First-principles data

When NaH (Fm-3m) is measured, the volume is 14.53 Å³/atom (diffraction). When NaH in Fm-3m is calculated with GGA-PBE, the volume is 14 A^3/atom.